DFT results

L12 Pt₃Ni, applied [110]–[001] shear of +4.5% / optB88-vdW (remark: doubtful) / net magnetic moment: 0.30 μB/atom
ErInCu4 (space group F-43m) / mBEEF / net magnetic moment: 0.49 μB/atom
AlCrO2Cl2 (space group Pmm2) / r2SCAN+D3(BJ) / net magnetic moment: 0.50 μB/atom
NbNiSi₂ (space group P4/nmm, tetragonal) / DFT-r2SCAN / net magnetic moment: 0.14 μB/atom
Pr₂Zr₂O₅S₂ (space group I4/mmm, tetragonal) / HISS / net magnetic moment: 0.36 μB/atom
Fe₇Co (space group R3̄m, rhombohedral) / rSCAN / net magnetic moment: 2.53 μB/atom
CrRh₃ (space group P6₃/mmc, hexagonal) / r2SCAN+rVV10 / net magnetic moment: 0.38 μB/atom
NiSnF₆ (space group R3̄, rhombohedral), P = 10 GPa / WC+U / net magnetic moment: 0.25 μB/atom
MnFe2S4 (space group C2/m) / HSE12 (remark: doubtful: the cells may be in different spin or electronic states, so their differences needn't come from the stated change) / net magnetic moment: 0.75 μB/atom
α-AuO₂F₆, P = 4 GPa / SCAN+rVV10 / net magnetic moment: 0.11 μB/atom
BaMnSO (space group P2₁/m, monoclinic), biaxially strained by +2% in the (010) plane / DFT-HSE06 / net magnetic moment: 0.00 μB/atom
Mn₂Ni₃Cu (space group P4/mmm, tetragonal) / PBEsol+SOC / net magnetic moment: 0.00 μB/atom
Gd₃ScO (space group Pm3̄m, cubic), +2.4% (001) biaxial strain, out-of-plane dimension fixed / DFT-HSE06 (remark: not the ground state) / net magnetic moment: 4.96 μB/atom
CoSi₂ (space group P4/mmm, tetragonal) / OFR2 / net magnetic moment: 0.10 μB/atom
YCo₄Ga (space group F4̄3m, cubic), -2% uniaxial deformation along [001] / AM05 / net magnetic moment: 0.75 μB/atom; vs experiment: unstrained YCo4Ga (alloy, P6/mmm): saturation moment per atom 0.7167 μB (4 K, magnetisation to 9 T)
Mg₅NiO₆ (space group C2/m, monoclinic) / DFT-PBEsol / net magnetic moment: 0.17 μB/atom